| Crystal | Space group | Method | Remark | Result | experiment |
|---|---|---|---|---|---|
| V3Re2Ru2Al | R-3m, #166 | r²SCAN | - | crystallographic density Dx 11.55 g/cm^3; energy relative to competing phases 54 meV atom⁻¹; energy of cohesion 6.19 eV per atom; total density of states (TDOS) at EF 0.29 per eV per atom | - |
| LaCu4Mn3O12 | R-3 | PBE | - | magnetic moment 0.29 μ_B/atom | - |
| Cs3NiO3 | Amm2, #38 | r²SCAN | - | enthalpy of formation -1.25 eV per atom | - |
| KGdPd6 | Fm-3m | r²SCAN | the magnetic order is undecided | largest atomic magnetic moment 7.02 Bohr magnetons; μ_0M_s 0.00 T; magnitude of the spin polarization at the Fermi level 0.0 %; energy by which FM order is favored over the best competing order -1 meV per magnetic atom | - |
| HfNi5 | F-43m | r²SCAN | - | magnetic moment 0.25 μ_B/atom | - |
| ordered Hg0.5Cd0.5Se | I-42d, #122 | PBE | - | crystallographic density Dx 6.47 g/cm^3; energy relative to competing phases 4 meV atom⁻¹; energy of cohesion 1.96 eV per atom; total density of states (TDOS) at EF 0.00 per eV per atom | - |
| RbPaSe3 | Pm-3m | PBEsol | - | enthalpy of formation -1.33 eV per atom | - |
| ZrFe4P12 | Im-3, #204 | r²SCAN | - | enthalpy of formation -0.46 eV per atom | - |
| FeSb3 | Im-3 | the calculation of magnetocrystalline anisotropy (cubic symmetry alone, to second order) | - | K (self-consistent r2SCAN+SOC) 0.00 MJ/m³; magnetocrystalline anisotropy energy (MAE) per magnetic atom from self-consistent r²SCAN calculations 0.000 meV | - |
| La2CuInS5 | Cmc21 | PBE | - | magnetic moment 0.00 μ_B/atom | - |
| V2O3 | Ibca | r2SCANh | - | mean atomic volume 10.3 Å^3/atom | V2O3 (R-3c): volume 9.91 Å³/atom (diffraction) |
| LiFeAlH6 | P6322, #182 | HSE06 | - | computed minimum vertical gap between the valence and conduction bands 4.13 eV | - |